First-principles data

compound; symmetry; system; method; remark; result; expt.
cadmium indium gallium telluride (CdInGaTe4); I-4; -; M05-2X; -; computed smallest direct gap 4.076 eV; -
Ag2AlAsS4; P1; +2.4% biaxial strain in the (001) plane; HLE17; -; computed band gap 1.76 eV; -
Ag4Au2TaNbS8; P-4m2; -2% biaxial strain in the (001) plane; DFT-PBEsol; without LO-TO splitting; top optical phonon 386 cm⁻¹; -
HfZr5C3N3; P3m1; -; DFT-PBEsol; -; "lowest optical phonon at the zone centre (negative if imaginary) 74.99 cm⁻¹; resistivity from phonons at 300 K (in the basal plane) 40.07 μΩ cm; resistivity from phonons at 300 K (along c) 33.00 μΩ cm; electron-phonon coupling constant λ 0.636; electrons' mean free path at 300 K 6.484 nm"; -
strontium nickel arsenide (SrNi2As2); I4/mmm; -; DFT-PBEsol; -; density of states within about 0.2 eV of the Fermi level 0.548 states/eV per atom; -
L12 CrPt3; Pm-3m; -0.75% biaxial strain in the (001) plane; LAK; doubtful; mean Fermi velocity 2.980 10⁵ m/s; -
CsHI2; I4/mcm; -; MACE-MPA-0 (machine-learned potential); -; energy of formation -0.94 eV per atom; -
HgB2Si8N8; P-3m1; -; r2SCAN+D3(BJ)-ATM; -; energy of formation 1.17 eV per atom; -
calcium gold silicide (Ca2Au3Si); R-3m; on the lattice of Ca2Pd3Si; DFT (r2SCAN); without LO-TO splitting; top optical phonon 327 cm⁻¹; -
alpha-silver aluminate; -; +1.6% biaxial strain in the (0001) plane; rVV10; -; volume 11.8 Å³ per atom; unstrained AgAlO2 (P63/mmc): volume = 11.09 Å³/atom (diffraction)
rubidium sodium rhodium fluoride (Rb2NaRhF6); Fm-3m; -; PET-OMat-S+D3(BJ) (machine-learned potential); -; lowest optical phonon at the zone centre (negative if imaginary) 69.19 cm⁻¹; -
IrAsTe; Pca2_1; -; DFT (r2SCAN); without LO-TO splitting; top optical phonon 257 cm⁻¹; -
HfZrCSe; P-6m2; -; DFT-PBEsol; without LO-TO splitting; top optical phonon 581 cm⁻¹; -
intermetallic TiRhAg; C2/c; -; PET-OMat-S (machine-learned potential); -; bulk modulus 153 GPa; -
barium calcium zinc germanide (BaCaZn2Ge2); P-3m1; -; DFT (r2SCAN); -; volume 24.4 Å³ per atom; -
Y2In; P63/mmc; -; hybrid DFT (HSE06); -; lowest optical phonon at the zone centre (negative if imaginary) 66.55 cm⁻¹; -
potassium lead iridium hydride (KPbIrH6); P3m1; -; rMGGAC; -; mean electron mass 0.74 electron masses; -
intermetallic NiAl7; Fm-3m; -; vdW-DF-C09; -; volume 15.1 Å³ per atom; -
stannite-type copper manganese tin sulfide; -; +1.5% biaxial strain in the (110) plane; hybrid DFT (HSE06); -; net moment 0.62 μB per atom; unstrained Cu2MnSnS4 (I-42m): saturation moment per atom = 0.5875 μB (in a saturating field, 1.4 K, vibrating-sample magnetometry)
intermetallic Cr5Mn; Cmmm; -; SevenNet-l3i5 (machine-learned potential); -; highest zone-centre vibration of the computed cell 356.7 cm⁻¹; -
PtSSe; P3m1; at 2 GPa; HSE06+D3(BJ); -; volume 17.3 Å³ per atom; -
zirconium tantalum titanium boride (ZrTa2TiB4); Pmm2; -; DFT (LDA); doubtful: it includes the strain energy of another functional's geometry; energy of formation -0.82 eV per atom; -
CaPtGeSi2; I4mm; -; DFT (r2SCAN); without LO-TO splitting; top optical phonon 342 cm⁻¹; -
iron nitride (Fe3N2); I4/mmm; -; LDA (VWN); not the ground state; "density of states within about 0.4 eV of the Fermi level 1.257 states/eV per atom; largest spin moment on one atom 2.274 μB"; -
titanium diselenide (TiSe2); P2_1/c; -; B1WC; -; computed band gap 0.66 eV; TiSe2 (P-3m1): band gap = 0.07 eV
molybdenum gallium oxide (MoGaO3); P2_1/m; -; r2SCAN+rVV10; not the ground state; energy of formation -1.79 eV per atom; -
ruthenium (Ru); -; -; DFT (LDA); -; volume 13.1 Å³ per atom; volume = 13.57 Å³/atom (diffraction)
intermetallic MgAuCu2; I-4m2; -; LDA+SOC; -; computed band gap 0.00 eV; -
Zn2SnSiAs4; I-42m; at 1.5 GPa; DFT (r2SCAN); -; computed band gap 0.44 eV; -
CdBe3SeTe3; Amm2; -; r2SCAN+SOC; -; energy of formation -0.52 eV per atom; -
barium nickel tin oxide (BaNi2Sn2O7); I4/mmm; -; AM05; not the ground state; net moment 0.31 μB per atom; -
intermetallic VMnIrNi; Pmmm; +2% uniaxial strain along [100]; PBEsol+SOC; doubtful; "density of states within about 0.2 eV of the Fermi level 0.984 states/eV per atom; largest spin moment on one atom 2.543 μB; largest orbital moment on one atom, in size 0.032 μB"; -